Simulation summary

InGaSSe, 2D form, biaxially strained in plane by -0.5% | PBE0@PBE | calculated smallest direct gap 3.368 eV
orthorhombic B7N2P3As2 (#44) | GFN1-xTB (tight binding) (remark: without LO-TO splitting) | top optical phonon 880 cm⁻¹
orthorhombic HInO2 (#31), pressurized to 10 GPa | PBE | calculated smallest direct gap 2.280 eV [experiment: HInO2 (Pmn21): optical gap = 3.7 eV (at an unstated temperature, by diffuse reflectance, on a powder)]
tetragonal Ta2VO6 (#136), ferromagnetic order | PBEsol | lattice constant a 4.765 Å | lattice constant c 8.981 Å | density 8.287 g/cm³ | mean distance to the nearest neighbour 1.998 Å [experiment: Ta2VO6 (trirutile, P42/mnm): a = 4.758, c = 9.159 Å]
orthorhombic La4BiSb (#63) | PBEsol (remark: doubtful: it includes the strain energy of another functional's geometry) | energy relative to the I4mm order 1.930 meV/atom
trigonal HgCd3S3Se (#156) | r2SCAN | volume 26.4 Å³ per atom
hexagonal HfSiC2 (#186) | PBE | energy of formation -0.08 eV per atom
CaNi2Se4 (Fd-3m) | PBE | density of states within about 0.4 eV of the Fermi level 0.720 states/eV per atom | spin polarisation near the Fermi level 31.14 % | largest spin moment on one atom 0.531 μB
rhombohedral ordered InP0.5Sb0.5 (#160) | PBE | lowest optical phonon at the zone centre (negative if imaginary) 44.07 cm⁻¹
cubic perovskite KMgF3 (#221) | SevenNet-0 (machine-learned potential) | bulk modulus 69 GPa [experiment: bulk modulus = 75.6 GPa (perovskite, single crystal, 298 K, adiabatic, ultrasonic pulse)]
WC-type VN | HSEsol | calculated band gap 0.00 eV [experiment: VN (NaCl type, Fm-3m): band gap = 0 eV (a metal, no gap)]
rhombohedral SrAl2TiO6 (#155) | GLLB-SC (remark: doubtful) | mean electron mass 2.23 electron masses
trigonal NaMnGaF6 (#163) | PBE+U | lattice constant a 5.398 Å | lattice constant c 9.149 Å
rhombohedral ordered Ge0.4Si0.6 (#166) | GFN1-xTB (tight binding) (remark: without LO-TO splitting) | top optical phonon 434 cm⁻¹
tetragonal La2VCrO6 (#123) | SevenNet-l3i5 (machine-learned potential) | volume 12.3 Å³ per atom
rhombohedral IrCo3Si4 (#146) | MACE-MPA-0 (machine-learned potential) | bulk modulus 252 GPa
orthorhombic LiGaO2 (#33), -1% biaxial strain parallel to (010) | PBE | hole mass (harmonic mean over directions) 1.141 m_e | energy relative to the unstrained cell 1.271 meV/atom | mean in-plane stress, positive in tension -1.573 GPa
orthorhombic Ca2AgSn (#38) | PBEsol | density of states within about 0.2 eV of the Fermi level 0.488 states/eV per atom
MnNiTi2O6 (R3) | PBEsol (remark: not the ground state) | lattice constant a 5.040 Å | lattice constant c 13.84 Å | density 4.996 g/cm³ | mean distance to the nearest neighbour 1.914 Å
KMgLaWO6 (F-43m) | PBE | mean electron mass 1.20 electron masses
CsCl-type RuAl | vdW-DF-cx (remark: doubtful) | mean Fermi velocity 5.523 10⁵ m/s
trigonal ordered W0.5Mo0.5Al5 (#149), -1% biaxial strain parallel to (10-10) | SevenNet-l3i5 (machine-learned potential) | volume 15.4 Å³ per atom
orthorhombic Ga2Al2SbPAs2 (#39) | PET-OMat-S (machine-learned potential) | energy of formation -0.34 eV per atom
Ge3Pb2C3 (P3m1) | PBE | volume 17.6 Å³ per atom